First-principles data

hybrid DFT (HSE06) gives orthorhombic ZnTa2O6 (zinc tantalum oxide) (Imm2, No. 44) a calculated width of the largest electronic gap close to EF of 4.465 eV and a calculated energy gap between occupied and unoccupied states of 4.465 eV. Experimentally, ZnTa2O6 (Pbcn) has a band gap of 4.36 eV.
TPSS predicts that a sheet of PoSbBr (P3m1) (2 layers) (remark: doubtful) has an EA of 6.09 eV.
DFT (PBEsol) gives a (11-20)-oriented surface of trigonal K3Cl2I (P-3m1, No. 164) (6.9 Å thin film) a calculated lowest direct band-gap energy E_dir of 3.550 eV.
r2SCAN+D3(BJ)+SOC predicts that Br substituting for Se (site 3 of 4) in W2RuSe4 (P-1) (1 in 16) (remark: doubtful: it includes the strain energy of another functional's geometry) has an energy of substitution of 0.54 eV.
HSE12s predicts that a (010)-oriented surface of orthorhombic Pd4BiAs3 (palladium bismuth arsenide) (Imm2, No. 44) (18.0 Å thin film) has a work function φ of 5.15 eV.
rVV10 predicts that an isolated sheet of monoclinic ThBrCl (P21/m, No. 11) (1L) has a cleaving energy of 0.30 J/m2.
DFT (PBEsol) gives orthorhombic Ba4ZnO (barium zinc oxide) (Cmcm, No. 63) a volume of 41.6 Å3/atom.
DFT (r2SCAN) predicts that V_La⁰ (site 1 of 2) in hexagonal La2PdSb2 (lanthanum palladium antimonide) (P63mc, No. 186) (supercell size: 40 atoms) has a near-Fermi-level density of states (DOS, window half-width ≈ 0.4 eV) of 0.328 states/eV per atom.
DFT (PBEsol) gives hexagonal La2Cu9Mn3As7 (lanthanum copper manganese arsenide) (P-6, No. 174) (remark: not the ground state) a cell length a of 9.716 angstrom and a length of lattice vector c of 3.989 angstrom. Experimentally, La2Cu9Mn3As7 (P-6) has a = 9.938, c = 4.019 Å (173 K, diffraction).
HSE06+D3(BJ) gives an isolated sheet of monoclinic Hf3Zr2S5Se5 (Cm, No. 8) (1L) a calculated Eg of 1.45 eV.
DFT (PBEsol) gives T′-phase La2CuO4 a near-Fermi-level density of states (DOS, window half-width ≈ 0.4 eV) of 0.279 states/eV per atom.
DFT (PBEsol) gives rhombohedral K5LiAs2 (potassium lithium arsenide) (R-3m, No. 166) (remark: doubtful) a mh* (harmonic average over directions) of 1.938 m_e.
hybrid DFT (HSE06) predicts that a (10-11)-oriented surface of rhombohedral intermetallic Mo6Ni7 (R-3m, No. 166) (8.0 Å thin film) has a calculated Eg of 0.00 eV.
AM05 predicts that Bi_Sn (site 1 of 3) in monoclinic intermetallic LaPtSn2 (P21/m, No. 11) (sublattice concentration 1/16) (remark: doubtful: it includes the strain energy of another functional's geometry) has an energy of substitution of 0.50 eV.
DFT (PBEsol) gives Ru_Rh (next to 10 Co and 2 Rh) in monoclinic intermetallic Rh3Co7 (Cm, No. 8) (sublattice concentration 1/9) (remark: doubtful: it relaxed to a cell whose proportions differ from the given one's by over 8%) a near-Fermi-level density of states (DOS, window half-width ≈ 0.4 eV) of 1.223 states/eV per atom, a spin polarization near the Fermi level of -10.66 %, a total spin moment per cell of 37.92 μ_B and a maximum local spin moment of 1.785 μ_B.
DFT (PBEsol) predicts that orthorhombic intermetallic UAu2Al2 (Cmme, No. 67) (remark: not the ground state) has a heat of formation of -0.27 eV/atom.
TASK gives hexagonal Zr3Ti3SiAs2 (P-62m, No. 189) a near-Fermi-level density of states (DOS, window half-width ≈ 0.2 eV) of 0.322 states/eV per atom.
OFR2 gives Ru substituting for Ir (site 1 of 2) in Sc4Ir3Ni (I4/mmm) (1 in 12) (remark: doubtful: it includes the strain energy of another functional's geometry) an energy of substitution of 0.95 eV.
DFT (PBEsol) gives monoclinic InGa2Al2Sb5 (indium gallium aluminum antimonide) (Cm, No. 8) a lowest zone-centre optic mode frequency (negative when imaginary) of 39.77 cm^-1.
DFT (PBEsol) predicts that orthorhombic intermetallic RuBi2 (Pnnm, No. 58) has a ΘD (elastic) of 255.2 K.
DFT (PBEsol) gives monoclinic TiMnO4 (titanium manganese oxide) (P2/c, No. 13) (remark: not the ground state) a heat of formation of -2.41 eV/atom.
hybrid DFT (HSE06) predicts that P_C (next to 6 V) in trigonal NbVC (niobium vanadium carbide) (P3m1, No. 156) (sublattice concentration 1/12) has an energy of substitution of 0.76 eV.
rVV10 gives a sheet of TiSn4S9Se (Cm) (1 layer) (remark: doubtful: the gap is so narrow that the bands may be inverted) a mh* (harmonic average over directions) of 0.298 m_e.
rVV10 predicts that monoclinic TaSnSSe3 (Pm, No. 6) has a heat of formation of -0.59 eV/atom.